- Mn2Pd2Sr2Si3Ge [C2]: r2SCAN meta-GGA net moment 0.71 μB per atom
- Ga2SiSe [I-42d], +1% biaxial strain in the (100) plane: r2SCAN0 calculated smallest direct gap 2.590 eV
- Li2Rb3I5 [Immm]: r2SCAN meta-GGA (remark: doubtful: the cell's symmetry or starting geometry may have kept it from a lower structure) mean electronic relative permittivity 3.088
- SrB2C2 [I4/mcm]: r2SCANh calculated smallest direct gap 1.349 eV
- zirconium monotelluride (ZrTe) [P4/nmm], -1.2% biaxial strain in the (001) plane: r2SCAN+D3(BJ) volume 24.7 Å³ per atom [experimental value: unstrained ZrTe (P-6m2): volume = 23.68 Å³/atom (diffraction)]
- NiSn [P63/mmc]: PBEsol+DMFT largest lasting moment of a d shell in the paramagnet 0.042 μB, largest instantaneous moment of a d shell 0.968 μB, mass enhancement of the quasiparticles 1.206
- TiPtS2Te2 [P3m1], on the lattice of SnPtS2Te2: r2SCAN+SOC density of states within about 0.2 eV of the Fermi level 0.737 states/eV per atom
- AlNbSc2C [P4/mmm]: HSE12s density of states within about 0.2 eV of the Fermi level 0.470 states/eV per atom
- Zn2KRbF6 [Fm-3m]: HSE06+BSE binding energy of the lowest direct exciton 1.081 eV, refractive index at 589 nm with excitons 1.574
- Ru2BaSiP [I4mm]: AM05 energy of formation -0.77 eV per atom
- AlGa2InO6 [R-3]: DFT-LDA energy of formation -2.39 eV per atom
- RhPbCl6 [R-3m]: MS0 volume 32.5 Å³ per atom
- InSi5 [P4/mmm], on the lattice of InAl5: r2SCAN meta-GGA resistivity times mean free path, ρλ (along c) 11.22 10⁻¹⁶ Ω m²
- 2H-silver indium oxide [P6_3/mmc]: GW (G0W0@LDA) calculated band gap 1.64 eV [experimental value: AgInO2 (3-layer polytype, R-3m): band gap = 2.05 eV (powder, diffuse reflectance)]
- NbW [P2_1/m]: optB86b-vdW volume 16.7 Å³ per atom
- Nb2InYO8 [P2]: PET-OMAD-S (machine-learned potential) highest zone-centre vibration of the computed cell 782.8 cm⁻¹